{"compound": "InSbS4", "space_group": "No. 65", "method": "MACE-MPA-0 (machine-learned potential)", "ΔHf [eV per atom]": -0.08}
{"compound": "LuPtCd2", "space_group": "P4/mmm", "method": "GGA-PBEsol", "theoretical density [g cm⁻³]": 12.56, "mean NN distance [Å]": 2.869, "lattice parameter a [Å]": 4.058, "c-axis length [Å]": 4.777, "mean bond length between the Cd site and its 12 nearest neighbours [Å]": 3.046}
{"compound": "sodium gallium sulfide NaGaS2", "space_group": "No. 187", "method": "PBE+D3(BJ)", "electronic density of states near the Fermi level (within about 0.2 eV) [states/eV per atom]": 0.608}
{"compound": "stannite-type SnZnAg2S4", "system": "-0.75% (110) biaxial strain", "method": "GGA-PBEsol", "volume per atom [Å³/atom]": 22.1}
{"compound": "CsCl-type SiCo", "method": "revPBE", "calculated VBM–CBM gap [eV]": 0.00}
{"compound": "Tl3SbS3", "space_group": "No. 160", "method": "GW (G0W0@PBE)", "calculated min. direct gap [eV]": 1.753}
{"compound": "SrMn2F10", "space_group": "Pc", "method": "PBE+U", "lattice parameter a [Å]": 5.783, "cell parameter along the b axis [Å]": 10.69, "c-axis length [Å]": 7.313, "conventional-cell β [°]": 109.0}
{"compound": "silver aluminum telluride AgAlTe2", "space_group": "No. 164", "system": "-1.5% (0001) biaxial strain", "method": "GGA-PBEsol", "lowest ω_opt(Γ) (< 0 if imaginary) [1/cm]": 53.42}
{"compound": "gallium aluminum oxide GaAlO3", "space_group": "No. 160", "system": "-1.6% (11-20) biaxial strain", "method": "TASK", "hole eff. mass (directional harmonic avg.) [m_e]": 0.849}
{"compound": "yttrium scandium nitride YSc5N6", "space_group": "No. 47", "system": "-1% (001) biaxial strain", "method": "r²SCAN", "calculated min. direct gap [eV]": 0.308}
{"compound": "hafnium zirconium sulfide HfZr3S8", "space_group": "No. 38", "method": "SevenNet-l3i5 (machine-learned potential)", "ΔHf [eV per atom]": -1.33}
{"compound": "Ge3Sn2C3", "space_group": "No. 156", "method": "rev-vdW-DF2", "volume per atom [Å³/atom]": 16.3}
{"compound": "TiSiC2", "space_group": "No. 186", "system": "+1.6% (11-20) biaxial strain", "method": "GGA-PBE", "lowest ω_opt(Γ) (< 0 if imaginary) [1/cm]": 79.80}
{"compound": "gallium aluminum antimonide Ga2Al3Sb5", "space_group": "No. 8", "system": "ε_biax = -4.5% in the (001) plane, all other strains zero", "method": "HSE06@PBE", "calculated VBM–CBM gap [eV]": 1.24}
{"compound": "anatase HfO2", "method": "GGA-PBEsol", "calculated min. direct gap [eV]": 4.566, "observed": "HfO2 (monoclinic, P21/c): smallest direct gap = 5.61 eV (powder, 300 K, diffuse reflectance)"}
{"compound": "tin oxide SnO2", "space_group": "No. 194", "method": "HSE06@PBE", "calculated min. direct gap [eV]": 3.443, "observed": "SnO2 (tetragonal, P42/mnm): band gap = 3.6 eV"}
{"compound": "strontium aluminum hafnium oxide SrAl2HfO6", "space_group": "No. 44", "system": "under uniaxial strain of -4.5% in the [100] direction, other dimensions fixed", "method": "HSE06@PBE", "calculated VBM–CBM gap [eV]": 5.98}
{"compound": "orthorhombic TiNiSi", "space_group": "Pnma", "system": "+3% biaxial strain in the (001) plane, other dimensions held", "method": "WC", "electronic density of states near the Fermi level (within about 0.4 eV) [states/eV per atom]": 0.599}
{"compound": "Zr4As5P3", "space_group": "Pm", "system": "+2.25% shear strain between [010] and [100]", "method": "DFT-LDA", "calculated VBM–CBM gap [eV]": 0.00}
{"compound": "Pt4Ni4Ge3V5", "space_group": "Pm", "method": "GGA-PBEsol", "volume per atom [Å³/atom]": 13.1}
{"compound": "GaAlPAs", "space_group": "No. 26", "system": "[001]–[010] shear strain: +2.4%", "method": "LAK", "hole eff. mass (directional harmonic avg.) [m_e]": 0.330}
{"compound": "lead tin oxide PbSn3O4", "space_group": "No. 8", "method": "rev-vdW-DF2", "electron effective mass m* [m_e]": 0.31}
{"compound": "Ba2SbI", "space_group": "P4/mmm", "method": "GGA-PBE", "calculated VBM–CBM gap [eV]": 0.00}
{"compound": "Ni-Au-Hg compound Ni6AuHg", "space_group": "No. 187", "method": "PET-OMat-S (machine-learned potential)", "compression modulus [GPa]": 168}